Simulation summary

Within DFT-LDA, tetragonal Ge₂ZrHfO₆ (space group P4/mmm, No. 123) (remark: doubtful) is found to have a directionally averaged hole effective mass (harmonic mean) of 1.581 m_0. Within PBE+D3(BJ), rhombohedral Bi₂S₃ (space group R-3m, No. 166) is found to have a lowest ω_opt(Γ) (< 0 if imaginary) of 43.19 1/cm. Within DFT-LDA, trigonal YGe₂SbTe₅ (space group P3m1, No. 156) (under 1 GPa pressure) is found to have an effective mass of electrons of 0.25 m_0. ZrTiO4 (space group Cmmm) was studied in GW (G0W0 from PBE), where its theoretical band gap Eg equals 3.4 eV. In the lab, ZrTiO4 (alloy, Pbcn) shows a band gap of 3.65 eV (diffuse reflectance at room temperature). Within MACE-MPA-0 (machine-learned potential), Hf3Ti3NiAl2 (space group Amm2) is found to have a K0 of 124 GPa. MnNbBr6 (space group P-31m) was studied in DFT-LDA, where its net magnetization equals 0.5 μ_B/atom. Within vdW-DF2, orthorhombic WAg (space group Cmmm, No. 65) is found to have an average volume per atom of 18 Å³/atom. Within DFT (PBE), PtNiSi2 (space group P21) is found to have a density of states N(E) averaged over approximately EF ± 0.4 eV of 0.293 states/eV per atom. Within DFT-LDA, trigonal NbMoCN (space group P3m1, No. 156) (remark: doubtful: it includes the strain energy of another functional's geometry) is found to have a ΔEf of -0.7 eV/atom. hexagonal CdSc₂SnO₆ (space group P-6m2, No. 187) was studied in DFT (r2SCAN), where its average volume per atom equals 13 Å³/atom. orthorhombic Hf₃ZrO₈ (space group Amm2, No. 38) was studied in GLLB-SC, where its theoretical band gap Eg equals 7.6 eV. GaAl5N6 (space group R3) was studied in DFT (PBEsol), where its ΔEf equals -1.4 eV/atom. tetragonal CaFCl (space group P4/nmm, No. 129) ((001) plane strained biaxially by -1.5%) was studied in MACE-MPA-0 (machine-learned potential), where its E(ε) − E(0) equals 2.105 meV per atom and its half-trace of the in-plane stress tensor (compression negative) equals -1.304 GPa. CuSnO2 (space group P4mm) was studied in SevenNet-l3i5 (machine-learned potential) (remark: doubtful: it includes the strain energy of another functional's geometry), where its ΔEf equals -0.8 eV/atom. rhombohedral ZrMoCSi (space group R3m, No. 160) was studied in DFT (r2SCAN), where its crystallographic density Dx equals 6.486 g/cm^3, its avg. NN distance rNN equals 2.302 Å, its cell length a equals 3.267 Å, its lattice parameter c equals 18.88 Å and its average distance from the Zr site to its 3 nearest neighbors equals 2.283 Å. AgInSeS (space group I212121) was studied in DFT (PBE), where its cell length a equals 5.991 Å, its b-axis lattice constant equals 6.105 Å, its lattice parameter c equals 11.80 Å, its crystallographic density Dx equals 5.135 g/cm^3, its avg. NN distance rNN equals 2.561 Å and its minimum distance from S to its nearest neighbors equals 2.529 Å. Within DFT (PBE), LiScS2 (space group R-3m) (-2% biaxial strain in the (0001) plane) is found to have a theoretical band gap Eg of 1.4 eV. An ultrathin sheet of AlCl₃ (isotropic in-plane strain of +3%) was studied in DFT (PBE), where its E(ε) − E(0) equals 11.10 meV per atom and its average in-plane stress σ2D (+ tensile, − compressive) equals 1.436 N/m. rhombohedral Si₅Sn (space group R32, No. 155) was studied in DFT (PBEsol), where its ΔEf equals 0.3 eV/atom. Within revPBE, an ultrathin sheet of GeBi₂Te₄ (-0.5% in-plane uniaxial strain perpendicular to the shortest lattice vector) (remark: doubtful) is found to have an electron affinity χ of 4.2 eV. Within DFT (PBEsol), EuScMn4P4 (space group P2/m) (+2.4% uniaxial strain along [010], other dimensions held) is found to have a net magnetization of 1.4 μ_B/atom. Within SevenNet-0 (machine-learned potential), hexagonal WCo (space group P-6m2, No. 187) is found to have a ΔEf of 0.1 eV/atom. Sr2ZrTiO6 (space group Fm-3m) (on the lattice of Ba2ZrTiO6) was studied in DFT (PBEsol), where its avg. NN distance rNN equals 2.170 Å and its average distance from the Sr site to its 12 nearest neighbors equals 2.881 Å. trigonal W₂Mo₂S₃Se₅ (space group P3m1, No. 156) was studied in GFN1-xTB (tight binding), where its average volume per atom equals 18 Å³/atom. orthorhombic GeSi₂N₄ (space group Imma, No. 74) ((001) plane strained biaxially by -1.6%) was studied in GFN1-xTB (tight binding), where its theoretical band gap Eg equals 1.4 eV. Within GFN1-xTB (tight binding), trigonal ZrSe₂ (space group P-3m1, No. 164) (remark: doubtful: it relaxed to a cell whose proportions differ from the given one's by over 8%) is found to have an average volume per atom of 24 Å³/atom. cubic perovskite BaNbO3 (space group Pm-3m) (-3% biaxial strain in the (001) plane) was studied in AM05, where its density of states N(E) averaged over approximately EF ± 0.2 eV equals 0.230 states/eV per atom. Within hybrid DFT (HSE06), rhombohedral Zn₂TiSnO₆ (space group R3, No. 146) (with the lattice vectors of Cd₂TiSnO₆) is found to have a theoretical minimum direct energy gap of 3.802 eV. Within SevenNet-0 (machine-learned potential), cubic MgZnGa₄O₈ (space group F-43m, No. 216) is found to have a K0 of 161 GPa. cubic LuB₆ (space group Pm-3m, No. 221) was studied in DFT (PBE), where its ΔEf equals -0.3 eV/atom. rhombohedral TlBiS₂ (space group R-3m, No. 166) (uniaxial [11-20] strain of -2.4%) was studied in PET-OMat-S (machine-learned potential), where its E(ε) − E(0) equals 2.532 meV per atom and its stress along the uniaxial loading direction (positive for tension) equals -1.211 GPa. LaLuAl2O6 (space group Imm2) was studied in SevenNet-0+D3(BJ) (machine-learned potential), where its average volume per atom equals 10 Å³/atom.